Computed values

PET-MAD-S 1.6 (machine-learned potential) run on Ta3P5 (Cmcm), +1.5% biaxial strain in the (010) plane (remark: without LO-TO splitting) finished: highest phonon wavenumber at q = 0 (without LO–TO splitting) = 452 cm-1
r2SCAN+D3(BJ)-ATM+SOC run on Ti4Ru3Ag (Pmmm) finished: V/N = 14.9 A^3/atom
HSE06+D3(BJ) run on LuClI2 (P21/m) finished: ΔE_f = -2.06 eV atom⁻¹
LDA run on WZ InP, -2.4% uniaxial strain along [11-20], other dimensions held finished: calculated E_g (direct) = 0.445 eV; vs measured: InP (P63mc): band gap 1.42 eV (nanostructure, 300 K, photoluminescence)
r2SCAN run on ordered Hg0.25Zn0.75S0.5Se0.5 (Pm), +2% uniaxial strain along [100] finished: lowest zone-centre optic mode frequency (negative when imaginary) = 31.30 cm-1
PBEsol run on CdAlAsTe (R3m) finished: elastic stiffness coefficient c13 = 34.20 GPa, elastic stiffness coefficient c33 = 105.8 GPa, elastic stiffness coefficient c44 = 20.04 GPa, polycrystalline Poisson's ratio ν (Hill average) = 0.309, polycrystalline longitudinal elastic wave velocity v_l = 4.077 km s⁻¹, shear sound speed (polycrystalline) = 2.142 km s⁻¹
AM05 run on Ga3AlAsSb3 (Pmm2) finished: V/N = 27.3 A^3/atom
r2SCAN run on Rb2Pb2S3 (C2/m) finished: average electronic part of the relative permittivity = 5.711, mean long-wavelength refractive index = 2.390
BLYP run on Mg2CdZnO4 (P4mm) finished: lowest zone-centre optic mode frequency (negative when imaginary) = 75.11 cm-1
r2SCAN run on LaGa2Al2 (I4/mmm) finished: calculated band-gap energy = 0.00 eV
r2SCAN+rVV10 run on GeSbTe3 (P21/m) (remark: without LO-TO splitting) finished: highest phonon wavenumber at q = 0 (without LO–TO splitting) = 190 cm-1
HSE06 run on Mo2PtRh (Cmmm) finished: density of states N(E) averaged over approximately E_F ± 0.2 eV = 0.468 states/eV per atom, Fermi velocity averaged over the Fermi surface = 6.496 10⁵ m/s
HISS run on Fr6H2BrCl3 (Cm), -1.5% biaxial strain in the (100) plane finished: calculated band-gap energy = 3.97 eV
HSE06 run on Zr10AgAu (C2/m) finished: density of states N(E) averaged over approximately E_F ± 0.4 eV = 0.957 states/eV per atom
r2SCAN run on TaMo5 (P2/m), +1% uniaxial strain along [100] finished: V/N = 16.0 A^3/atom
r2SCAN run on V4TiC4 (I4/m) finished: ΔE_f = -0.74 eV atom⁻¹
PBEsol run on γ-CuBr, at 0.5 GPa finished: incompressibility = 57 GPa; vs measured: CuBr (F-43m): bulk modulus 36.6 GPa (powder, high-pressure neutron diffraction)
PBEsol run on MnFe2Al3 (P4/mmm) finished: density of states N(E) averaged over approximately E_F ± 0.4 eV = 0.988 states/eV per atom, spin polarization P close to the Fermi level = -53.09 %, largest local magnetic moment (spin contribution) = 2.156 Bohr magnetons
HSE06 run on ZnPbF6 (R-3), +3% uniaxial strain along [1-100], other dimensions held finished: calculated band-gap energy = 4.10 eV
PBEsol run on Sr2CdTeO6 (Fm-3m) finished: incompressibility = 131 GPa
GW (G0W0@HSE06) run on CsGaSe2-mC16 (C2/c), on the lattice of CsAlSe2 finished: calculated band-gap energy = 4.44 eV
HSE06+D3(BJ) run on PS2 (C2) finished: V/N = 21.6 A^3/atom
HISS+SOC run on Ba2IrZnN (P4/mmm) finished: V/N = 25.3 A^3/atom
r2SCAN run on W4Rh (I4/mmm) finished: V/N = 15.6 A^3/atom
HSE06+D3(BJ) run on TiF (R-3m), at 3 GPa finished: lowest zone-centre optic mode frequency (negative when imaginary) = 177.0 cm-1
r2SCAN+D3(BJ)-ATM run on ordered Cs0.5K0.5CdAs0.75P0.25 (Cm) finished: electron effective mass = 0.04 mₑ
r2SCAN run on SnSi5C6 (Pmm2) (remark: without LO-TO splitting) finished: highest phonon wavenumber at q = 0 (without LO–TO splitting) = 897 cm-1
r2SCAN+D3(BJ)-ATM run on Cs2LiInCl6 (P-3m1) finished: calculated E_g (direct) = 4.247 eV
WC run on Ag3AsSe4 (P-43m) finished: V/N = 25.4 A^3/atom
PBEsol run on TaAlRu3 (Cmcm) finished: ΔE_f = -0.37 eV atom⁻¹
r2SCAN run on TaP (P-62m) (remark: without LO-TO splitting) finished: highest phonon wavenumber at q = 0 (without LO–TO splitting) = 422 cm-1; vs measured: TaP (non-centrosymmetric body-centred tetragonal (NbAs type), I41md): highest zone-centre phonon 410.9 cm⁻¹ (single crystal, 300 K, polarized micro-Raman)
HSE12 run on TaNbCN (Pmm2), on the lattice of TaWCN finished: calculated band-gap energy = 0.00 eV